Simulation summary

When Sr4AuZn3 in Pmm2 is calculated with PET-MAD-S 1.6 (machine-learned potential), the energy of formation is -0.37 eV/atom. When Mg2LaSmCu4 in P-6m2 (-0.5% uniaxial strain along [0001]) is calculated with PBEsol+SOC, the net moment is 0.75 μB/atom. We ran BEEF-vdW on ordered Hf0.5Ti0.5Se2 in C2/m and found that its energy of formation is -1.20 eV/atom. When Sc2CoAl4Ge2 in I4/mmm (-3.6% biaxial strain in the (100) plane) is calculated with HSE06, the volume is 15.8 Å³/atom. When VReFe4 in F-43m (-2% biaxial strain in the (001) plane) is calculated with r²SCAN (remark: doubtful), the density of states within about 0.2 eV of the Fermi level is 1.017 states/eV per atom, the spin polarisation near the Fermi level is -35.12 %, the largest spin moment on one atom is 2.367 μB, the orbital moment of the most magnetic element is 0.092 μB, the energy relative to the unstrained cell is 8.475 meV/atom and the mean in-plane stress, positive in tension is -4.147 GPa. When Co2Pt in C2/m (spins ferromagnetic) is calculated with PBEsol, the density of states within about 0.4 eV of the Fermi level is 1.168 states/eV per atom, the spin polarisation near the Fermi level is -52.26 % and the largest spin moment on one atom is 1.726 μB. We ran PBEsol on strontium metatantalate in P-31m (+1.2% biaxial strain in the (10-10) plane) (remark: doubtful) and found that its hole mass (harmonic mean over directions) is 4.299 m_e. We ran AM05 on Sc4CoAu2Ga in R-3m (remark: doubtful: it includes the strain energy of another functional's geometry) and found that its energy of formation is -0.61 eV/atom. When rubidium cadmium chloride in Pm-3m (on the lattice of RbMnCl3) is calculated with r²SCAN, the mean distance to the nearest neighbour is 2.723 Å and the mean distance from the Cd site to its 6 nearest neighbours is 2.514 Å. When Hf2Pt2Co2ZnGa in P-4m2 (+1.5% uniaxial strain along [110]) is calculated with MACE-MPA-0 (machine-learned potential), the energy relative to the unstrained cell is -2.038 meV/atom and the uniaxial stress, positive in tension is -2.284 GPa. We ran PBEsol on CuPo in F-43m and found that its bulk modulus is 57 GPa. We ran PBEsol on Bi3SbTe3 in P21/m and found that its volume is 34.9 Å³/atom. When PdPbS4 in P2/m (on the lattice of PdSnS4) is calculated with rev-vdW-DF2, the density of states within about 0.2 eV of the Fermi level is 0.149 states/eV per atom. When NbMoAs4 in P2/m is calculated with PET-OMat-S (machine-learned potential), the volume is 17.9 Å³/atom. Experimentally, unstrained MnB (Pnma) has a volume of 8.58 Å³/atom (diffraction). When MnB in Cmcm (-0.8% biaxial strain in the (010) plane) is calculated with PBEsol, the volume is 8.0 Å³/atom. When a sheet of vanadium(III) fluoride is calculated with r²SCAN, the mean distance to the nearest neighbour is 1.949 Å, the height between the outermost atoms is 2.054 Å, the lattice constant a is 5.334 Å and the mean distance from the F site to its 2 nearest neighbours is 1.949 Å. We ran r²SCAN+rVV10 on Ta2Ni12Si7 in P-3 and found that its density of states within about 0.4 eV of the Fermi level is 0.547 states/eV per atom. We ran PBEsol on SrPt2SiGe in I4mm and found that its energy of formation is -0.83 eV/atom. When LuYAl6 in P4/mmm is calculated with LDA (VWN), the theoretical band gap is 0.00 eV. When In2GaTeSe2 in Cm (-2% uniaxial strain along [100]) is calculated with r²SCAN+D3(BJ), the energy relative to the unstrained cell is 2.441 meV/atom and the uniaxial stress, positive in tension is -1.280 GPa. We ran PET-MAD-S 1.6+D3(BJ) (machine-learned potential) on POI3 in Pmn21 (+1% uniaxial strain along [001]) and found that its volume is 37.0 Å³/atom. When Co3Zn2Sn in P-3m1 (on the lattice of Co3Zn2Ge) is calculated with optPBE-vdW, the density of states within about 0.2 eV of the Fermi level is 0.430 states/eV per atom. When chrome carbide in P4/mbm is calculated with r²SCAN, the density of states within about 0.2 eV of the Fermi level is 0.859 states/eV per atom. When TiPtAl in P63/mmc is calculated with PBEsol, the volume is 15.0 Å³/atom. When C8H16N2O8S2 in P-1 (-1.5% uniaxial strain along [001], other dimensions held) is calculated with rVV10 (remark: doubtful), the hole mass (harmonic mean over directions) is 8.305 m_e. When MgNi4Sb2 in R-3m is calculated with MACE-MPA-0 (machine-learned potential) (remark: doubtful: it relaxed to a cell whose proportions differ from the given one's by over 8%), the elastic constant C11 is 151.7 GPa, the elastic constant C12 is 74.56 GPa, the elastic constant C13 is 67.16 GPa, the elastic constant C33 is 100.2 GPa and the elastic constant C44 is 1.12 GPa. Experiment gives CaTiO3 (perovskite) a band gap of 3.5 eV (approximate value). When tetragonal CaTiO3 in I4/mcm is calculated with HSE06, the theoretical band gap is 3.83 eV. We ran r²SCAN+D3(BJ) on C10H10Br4N2Pt in C2/m (+4.5% shear strain between [001] and [010]) and found that its energy relative to the unstrained cell is 0.043 meV/atom and its shear stress is 0.023 GPa. We ran PBEsol on ordered BaZn0.5Mg0.5 in Imm2 (on the lattice of Ba2ZnAl) (remark: doubtful) and found that its density of states within about 0.2 eV of the Fermi level is 0.992 states/eV per atom. We ran MACE-MPA-0 (machine-learned potential) on Zr6C3N2 in C2/m and found that its lowest optical phonon at the zone centre (negative if imaginary) is 147.8 cm⁻¹. We ran PBEsol on VNiSi in Pnma and found that its density of states within about 0.4 eV of the Fermi level is 0.798 states/eV per atom, its shear modulus (Hill average) is 98.10 GPa, its Young's modulus (Hill average) is 255.4 GPa, its Poisson's ratio (Hill average) is 0.302, its longitudinal speed of sound in a polycrystal is 7.331 km/s and its transverse speed of sound in a polycrystal is 3.906 km/s. When Y4CoCuS2 in Amm2 (-3% biaxial strain in the (001) plane) is calculated with PBEsol, the density of states within about 0.2 eV of the Fermi level is 0.648 states/eV per atom, the energy relative to the unstrained cell is 25.34 meV/atom and the mean in-plane stress, positive in tension is -6.825 GPa.